First-principles data

r2SCAN+U run on Cu3Ga2VO6 (P63/mcm, No. 193) finished: mean atomic volume = 11 Å^3/atom
r2SCAN+rVV10 run on SnReO3 (R-3, No. 148) finished: mean atomic volume = 14 Å^3/atom
r2SCAN+rVV10 run on GeSi2 (I-4m2, No. 119) finished: mean atomic volume = 21 Å^3/atom
hybrid DFT (HSE06) run on Si3P4 (C2/m, No. 12) finished: mean atomic volume = 22 Å^3/atom
r2SCAN+U+rVV10 run on FeSb2O(CO2)F11 (P1) finished: mean atomic volume = 14 Å^3/atom
r2SCAN+U run on V8O15F (Pmm2, No. 25) finished: mean atomic volume = 10 Å^3/atom
DFT (r2SCAN) run on Ru2ZnB (P-6m2, No. 187) finished: mean atomic volume = 12 Å^3/atom
HSEsol run on CoMnSe2 (I-42d, No. 122) finished: mean atomic volume = 23 Å^3/atom
DFT (r2SCAN) run on KNaSnSi3As6 (C2/c, No. 15) finished: mean atomic volume = 26 Å^3/atom
DFT (r2SCAN) run on ScGe (Cmcm) finished: mean atomic volume = 19 Å^3/atom
DFT (r2SCAN) run on KCaAg10 (P6/mmm) finished: mean atomic volume = 21 Å^3/atom
hybrid DFT (HSE06) run on NaBi4Mg2O4F9 (C2/c, No. 15) finished: mean atomic volume = 14 Å^3/atom
r2SCAN+rVV10 run on TlBi (I41/amd) finished: mean atomic volume = 31 Å^3/atom
DFT (r2SCAN) run on Ca2Hf2ON3 (R-3m, No. 166) finished: mean atomic volume = 13 Å^3/atom
r2SCAN+rVV10 run on AgAl2SbTe2 (I-4m2, No. 119) finished: mean atomic volume = 30 Å^3/atom
hybrid DFT (HSE06) run on Zn2SnSiN4 (I-4, No. 82) finished: mean atomic volume = 12 Å^3/atom
DFT (r2SCAN) run on Nb2Ge (P-62m, No. 189) finished: mean atomic volume = 17 Å^3/atom
r2SCAN+U run on WMo(BO3)2 (R-3, No. 148) finished: mean atomic volume = 10 Å^3/atom
DFT (r2SCAN) run on Cu5CdSn2Te4Se4 (P-42m, No. 111) finished: mean atomic volume = 26 Å^3/atom
hybrid DFT (HSE06) run on Ge2W2Mo3N4Te6S2 (P3, No. 143) finished: mean atomic volume = 22 Å^3/atom
hybrid DFT (HSE06) run on ordered Ga0.25Al0.75N (P63mc, No. 186) finished: mean atomic volume = 11 Å^3/atom
r2SCAN+U run on Ge2WO6 (P42/mnm) finished: mean atomic volume = 10 Å^3/atom
DFT (r2SCAN) run on Bi2OS2 (P4/nmm, No. 129) finished: mean atomic volume = 22 Å^3/atom
DFT (r2SCAN) run on yttrium hafnate pyrochlore finished: mean atomic volume = 13 Å^3/atom
hybrid DFT (HSE06) run on pyrochlore bismuth stannate (Fd-3m, No. 227) finished: mean atomic volume = 14 Å^3/atom
DFT (r2SCAN) run on Pd3Te2 (R32, No. 155), ISPIN = 1 finished: mean atomic volume = 22 Å^3/atom
r2SCAN+U run on CuSiO3 (copper metasilicate) (Pnma, No. 62) finished: mean atomic volume = 10 Å^3/atom; vs lab value: CuSiO3 (R-3): volume 15.50 Å³/atom (diffraction)
DFT (r2SCAN) run on NaSn4As3 (R-3m) finished: mean atomic volume = 26 Å^3/atom
DFT (r2SCAN) run on YAlO (P4/nmm, No. 129) finished: mean atomic volume = 20 Å^3/atom
DFT (r2SCAN) run on Ti5ON4 (I4/m, No. 87) finished: mean atomic volume = 10 Å^3/atom
DFT (r2SCAN) run on Co8Pt (I4/mmm, No. 139) finished: mean atomic volume = 11 Å^3/atom
DFT (r2SCAN) run on AlTi3Si3O12N (R3, No. 146) finished: mean atomic volume = 10 Å^3/atom